| formula | symmetry | system | experimental value | functional | result |
|---|---|---|---|---|---|
| In3ScAl2Sb6 | Pmm2 | - | - | PBEsol | ρ_calc 4.963 g/cm3; mean nearest-neighbour (NN) spacing 2.728 Å; cell length a 4.505 Å; length of lattice vector b 13.75 Å; c 6.342 Å; mean Sc-site bond distance (CN = 4) 2.824 Å |
| Nb2MoAu | Fm-3m, No. 225 | - | - | r²SCAN | ρ_calc 11.49 g/cm3; mean nearest-neighbour (NN) spacing 2.822 Å; cell length a 6.516 Å; mean Nb-site bond distance (CN = 8) 2.822 Å |
| LiMgSeI | R3m, No. 160 | - | - | r²SCAN | ρ_calc 3.426 g/cm3; mean nearest-neighbour (NN) spacing 2.576 Å; cell length a 4.284 Å; c 21.70 Å; mean Mg-site bond distance (CN = 3) 2.565 Å |
| niobium(II) oxide (NbO) | P4/nmm, No. 129 | - | NbO (NaCl-related, Pm-3m): density = 7.27 g/cm³ | PBEsol | ρ_calc 7.937 g/cm3; mean nearest-neighbour (NN) spacing 2.161 Å; cell length a 2.845 Å; c 5.629 Å; mean Nb-site bond distance (CN = 6) 2.319 Å |
| Hf2ZrSnSe2S6 | Cm | - | - | r2SCAN+rVV10 | ρ_calc 5.380 g/cm3; mean nearest-neighbour (NN) spacing 2.563 Å; cell length a 11.99 Å; length of lattice vector b 7.395 Å; c 8.737 Å; β angle of the conventional unit cell 133.1 ° |
| CaScCu2Al2 | P-3m1, No. 164 | - | - | r²SCAN | ρ_calc 3.840 g/cm3; mean nearest-neighbour (NN) spacing 2.705 Å; cell length a 4.366 Å; c 6.970 Å; mean Al-site bond distance (CN = 10) 2.874 Å |
| argyrodite Li6PO5Cl | - | - | a = 8.223 Å (X-ray diffraction) | HSE06 | ρ_calc 2.255 g/cm3; mean nearest-neighbour (NN) spacing 1.846 Å; cell length a 8.212 Å; mean Cl-site bond distance (CN = 12) 2.907 Å |
| FePt5 | Cmmm, No. 65 | - | - | r²SCAN | ρ_calc 19.16 g/cm3; mean nearest-neighbour (NN) spacing 2.710 Å; cell length a 3.888 Å; length of lattice vector b 11.69 Å; c 3.933 Å; mean Fe-site bond distance (CN = 12) 2.737 Å |
| ordered InP0.2As0.8 | R3m, No. 160 | - | - | r²SCAN | ρ_calc 5.379 g/cm3; mean nearest-neighbour (NN) spacing 2.617 Å; cell length a 4.291 Å; c 52.55 Å; mean In-site bond distance (CN = 4) 2.628 Å |
| K3BiTe4 | I-43m, No. 217 | - | - | r²SCAN | ρ_calc 4.422 g/cm3; mean nearest-neighbour (NN) spacing 3.105 Å; cell length a 8.565 Å; mean Bi-site bond distance (CN = 4) 2.857 Å |
| ordered GeS1.25Te0.75 | P3m1, No. 156 | - | - | r2SCAN+rVV10 | ρ_calc 5.098 g/cm3; mean nearest-neighbour (NN) spacing 2.566 Å; cell length a 3.505 Å; c 25.52 Å; mean first-shell distance ⟨R⟩ for the Ge site 2.538 Å |
| Li2ZnThTe4 | P2/m, No. 10 | - | - | r²SCAN | ρ_calc 5.994 g/cm3; mean nearest-neighbour (NN) spacing 2.929 Å; cell length a 7.506 Å; length of lattice vector b 4.287 Å; c 7.518 Å; β angle of the conventional unit cell 109.8 ° |
| La2BiSb | P4/mmm, No. 123 | - | - | r²SCAN | ρ_calc 6.992 g/cm3; mean nearest-neighbour (NN) spacing 3.306 Å; cell length a 4.676 Å; c 6.611 Å; mean Bi-site bond distance (CN = 6) 3.306 Å |
| ordered Rb0.5Na0.5HCl2 | I422, No. 97 | - | - | r²SCAN | ρ_calc 2.254 g/cm3; mean nearest-neighbour (NN) spacing 1.979 Å; cell length a 6.906 Å; c 7.795 Å; mean Na-site bond distance (CN = 8) 3.247 Å |
| ZrTaTiSi6 | P2 | - | - | r²SCAN | ρ_calc 6.020 g/cm3; mean nearest-neighbour (NN) spacing 2.585 Å; cell length a 4.810 Å; length of lattice vector b 6.673 Å; c 4.825 Å; β angle of the conventional unit cell 119.5 ° |
| Ni2PdSn | P4/mmm, No. 123 | - | - | r²SCAN | ρ_calc 10.30 g/cm3; mean nearest-neighbour (NN) spacing 2.676 Å; mean separation ⟨d⟩ between palladium and its 12 closest neighbors 2.693 Å; mean separation ⟨d⟩ between nickel and its 12 closest neighbors 2.693 Å |
| NbHf2SiC4 | P3m1, No. 156 | - | - | r²SCAN | ρ_calc 7.769 g/cm3; mean nearest-neighbour (NN) spacing 2.032 Å; cell length a 3.393 Å; c 11.28 Å; mean Hf-site bond distance (CN = 4) 2.144 Å |
| MgZnHg4S5Se | Cm, No. 8 | - | - | r²SCAN | ρ_calc 6.320 g/cm3; mean nearest-neighbour (NN) spacing 2.469 Å; cell length a 18.00 Å; length of lattice vector b 4.110 Å; c 8.266 Å; β angle of the conventional unit cell 103.5 ° |
| CaMg2Y3Te3Se3 | Cm, No. 8 | - | - | r²SCAN | ρ_calc 5.199 g/cm3; mean nearest-neighbour (NN) spacing 2.860 Å; cell length a 7.135 Å; length of lattice vector b 12.34 Å; c 7.466 Å; β angle of the conventional unit cell 108.6 ° |
| Sc3GaAl3Ge2 | P-62m | - | - | r²SCAN | ρ_calc 4.477 g/cm3; mean nearest-neighbour (NN) spacing 2.633 Å; cell length a 6.860 Å; c 3.920 Å; mean Ga-site bond distance (CN = 9) 2.650 Å |
| elpasolite cesium lithium lanthanum chloride | - | - | a = 10.724 Å (elpasolite (cubic K2NaAlF6 type), powder X-ray diffraction); Cs2LiLaCl6 (elpasolite, Fm-3m): density = 3.3 g/cm³ (single crystal, Ce-doped) | HSE06 | ρ_calc 3.306 g/cm3; mean nearest-neighbour (NN) spacing 2.876 Å; cell length a 10.79 Å; mean La-site bond distance (CN = 6) 2.769 Å |
| Ta2VMoGa2 | P-4m2, No. 115 | - | - | r²SCAN | ρ_calc 11.46 g/cm3; mean nearest-neighbour (NN) spacing 2.606 Å; cell length a 3.612 Å; c 7.197 Å; mean Ta-site bond distance (CN = 5) 2.659 Å |
| Ag2In | Cm | - | - | r²SCAN | ρ_calc 9.581 g/cm3; mean nearest-neighbour (NN) spacing 2.895 Å; cell length a 10.70 Å; length of lattice vector b 3.151 Å; c 6.982 Å; β angle of the conventional unit cell 103.2 ° |
| Mg2LaAg2 | I4/mmm, No. 139 | - | - | r²SCAN | ρ_calc 5.609 g/cm3; mean nearest-neighbour (NN) spacing 2.913 Å; cell length a 4.306 Å; c 12.88 Å; mean Ag-site bond distance (CN = 5) 2.816 Å |
| CaInAlCl2F4 | C2, No. 5 | - | - | r²SCAN | ρ_calc 2.959 g/cm3; mean nearest-neighbour (NN) spacing 2.103 Å; cell length a 6.027 Å; length of lattice vector b 9.841 Å; c 6.246 Å; β angle of the conventional unit cell 95.03 ° |
| Gd3Sc3TeO12 | R3, No. 146 | - | - | PBEsol | ρ_calc 6.442 g/cm3; mean nearest-neighbour (NN) spacing 2.040 Å; cell length a 9.546 Å; c 9.075 Å; mean separation ⟨d⟩ between gadolinium and its 7 closest neighbors 2.339 Å; mean separation ⟨d⟩ between scandium and its 7 closest neighbors 2.234 Å |
| LiZnGe | F-43m | - | - | r²SCAN | ρ_calc 4.969 g/cm3; mean nearest-neighbour (NN) spacing 2.506 Å; cell length a 5.787 Å; mean Li-site bond distance (CN = 8) 2.506 Å |
| silicon(IV) fluoride (SiF4) | I-43m, No. 217 | - | density = 2.12 g/cm³ (cubic) | HSE06+D3 | ρ_calc 2.166 g/cm3; mean nearest-neighbour (NN) spacing 1.564 Å |
| cubic double perovskite strontium aluminum tantalate | - | uniaxial strain ε = +2.4% along [001] | - | HSE06 | ρ_calc 6.686 g/cm3; mean nearest-neighbour (NN) spacing 2.088 Å; shortest center-to-vertex distance in the Al coordination polyhedron 1.895 Å; distance from aluminum to the furthest atom in its first coordination sphere 1.985 Å; average transverse strain -0.629 % |
| Cu3TiS2Te2 | Cmm2, No. 35 | - | - | r²SCAN | ρ_calc 5.090 g/cm3; mean nearest-neighbour (NN) spacing 2.369 Å; cell length a 7.824 Å; length of lattice vector b 8.101 Å; c 5.742 Å; mean Ti-site bond distance (CN = 2) 2.268 Å |
| WV2SiC4 | P3m1 | - | - | r²SCAN | ρ_calc 6.579 g/cm3; mean nearest-neighbour (NN) spacing 1.917 Å; cell length a 3.139 Å; c 10.70 Å; mean W-site bond distance (CN = 4) 2.051 Å |
| MnFeAuAl3 | I4/mmm, No. 139 | - | - | PBEsol | ρ_calc 8.169 g/cm3; mean nearest-neighbour (NN) spacing 2.532 Å; cell length a 4.123 Å; c 18.59 Å; mean Au-site bond distance (CN = 12) 2.820 Å |